Calculated properties

- CdPbO2 (space group P21/m): GGA-PBEsol calculated direct band gap 0.922 eV
- ordered Hf₀.₅Zr₀.₅O₂ (space group I-4m2, no. 119): HSE06@PBE calculated direct band gap 6.287 eV
- SnSi2Ge3 (space group P3m1), (11-20) surface, 8.1 Å film, hydrogen-capped: LDA calculated direct band gap 1.204 eV
- (110)-oriented gallium(III) arsenide surface, 6.0 Å slab: RPBE calculated direct band gap 0.952 eV; vs expt.: bulk GaAs (zincblende, F-43m): band gap = 1.43 eV
- (100)-oriented theta-aluminum oxide surface (space group C2/m, no. 12), 11.6 Å slab: HSE06@PBE calculated direct band gap 6.220 eV; vs expt.: bulk Al2O3 (α, R-3c): band gap = 8.8 eV (direct)
- AlSb (space group F-43m), (110) surface, 11.0 Å film: rVV10 calculated direct band gap 1.211 eV; vs expt.: bulk AlSb (F-43m): smallest direct gap = 2.21 eV (298 K)
- Al3Sb2P (space group I-4m2): RPBE calculated direct band gap 0.899 eV
- Sr2GaTaO6 (space group I4/m): HSE03 calculated direct band gap 5.429 eV
- (110)-oriented B2 cesium iodide surface, 9.9 Å slab: HSE calculated direct band gap 4.192 eV; vs expt.: bulk CsI (B2 (CsCl-type), Pm-3m): band gap = 6.3 eV
- (001)-oriented zirconium germanate surface (space group I4₁/a, no. 88), 5.3 Å slab: HSE calculated direct band gap 5.606 eV
- (110)-oriented rocksalt lead(II) telluride surface, 18.6 Å slab: r²SCAN calculated direct band gap 1.117 eV; vs expt.: bulk PbTe (rocksalt, Fm-3m): smallest direct gap = 0.32 eV (300 K)
- ordered Sn₀.₅Ge₀.₅SSe (space group Pm, no. 6), nanosheet, 2-layer: HSE06@PBE calculated direct band gap 0.955 eV
- akimotoite (MgSiO3) (space group R-3), (10-11) surface, 7.9 Å film: PBE0@PBE calculated direct band gap 5.572 eV; vs expt.: bulk MgSiO3 (enstatite, Pbca): band gap = 8.8 eV (300 K, normal-incidence specular reflectance)
- (001)-oriented potassium hydride surface (space group Fm-3m, no. 225), 11.2 Å slab: HSE (remark: doubtful: the cell, or its vacuum, may be too small for this result) calculated direct band gap 4.379 eV
- (0001)-oriented CaMg₂Sb₂ surface (space group P-3m1, no. 164), 7.5 Å slab: GGA-PBE calculated direct band gap 1.873 eV
- cassiterite (stannic oxide), (100) slab, 11.9 Å slab: HSE06@PBE calculated direct band gap 3.055 eV; vs expt.: bulk SnO2 (P42/mnm): band gap = 3.5 eV (approximate)
- sodium yttrium fluoride, (11-20) slab, ~8 Å thick ({110} of the parent cubic lattice): GGA-PBEsol calculated direct band gap 6.158 eV
- (100)-oriented yttrium tantalate surface (space group P2₁, no. 4), 15.3 Å slab: GGA-PBEsol calculated direct band gap 2.861 eV; vs expt.: bulk YTaO4 (C2/c): band gap = 5.0 eV (transmittance)
- wurtzite AlN (space group P63mc), (10-10) surface, 5.4 Å film: GGA-PBEsol calculated direct band gap 2.682 eV; vs expt.: bulk AlN (wurtzite, P63mc): band gap = 6.02 eV (298 K)
- GeSiO4 (space group C2221): GGA-PBEsol calculated direct band gap 4.183 eV
- (010)-oriented ordered Sb₂Se₁.₅Te₁.₅ surface (space group C2/m, no. 12), 8.3 Å slab: r²SCAN calculated direct band gap 1.087 eV
- rock-salt LiCl (space group Fm-3m), (110) surface, 10.7 Å film: HSE06+D3(BJ) calculated direct band gap 6.386 eV; vs expt.: bulk LiCl (rock salt, Fm-3m): band gap = 9.4 eV (mostly low-temperature values)
- Ga₂AlSbAs₂ (space group P3m1, no. 156): HSE calculated direct band gap 0.648 eV
- HfTiS2Se2 (space group Pm), sheet, 1 layer: PBE+D3(BJ) (remark: doubtful: the gap is so narrow that the bands may be crossed or inverted) calculated direct band gap 0.140 eV
- (100)-oriented t-hafnia surface, 10.8 Å slab: LDA (remark: doubtful: the cells may differ in a second way, such as a distortion that only some of them made, so their differences needn't come from the stated change) calculated direct band gap 3.744 eV; vs expt.: bulk HfO2 (monoclinic, P21/c): smallest direct gap = 5.61 eV (powder, 300 K, diffuse reflectance)
- rubidium bromide, (001) slab, roughly 10 angstroms thick: rSCAN calculated direct band gap 4.939 eV
- TlGaSeTe (space group P3m1, no. 156), nanosheet, number of layers: 1: r2SCAN+rVV10 calculated direct band gap 1.649 eV
- platinum(IV) sulfide (space group P-3m1, no. 164), nanosheet, 3-layer: r2SCAN+rVV10 calculated direct band gap 1.242 eV
- CdGeBr6 (space group R3): HSE06@PBE calculated direct band gap 2.498 eV
- (100)-oriented monoclinic gallium(III) oxide surface, 11.8 Å slab: HSE06@PBE calculated direct band gap 4.183 eV; vs expt.: bulk Ga2O3 (β, C2/m): smallest direct gap = 4.9 eV (ARPES)
- CdI2-type tin(IV) selenide, nanosheet, 5-layer: HSE06@PBE calculated direct band gap 1.443 eV; vs expt.: bulk SnSe2 (CdI2 type (C6), P-3m1): smallest direct gap = 1.62 eV (direct transition, optical absorption)
- Ge₂BiSb₃Te₈ (space group Cm, no. 8): r2SCAN+rVV10 calculated direct band gap 0.222 eV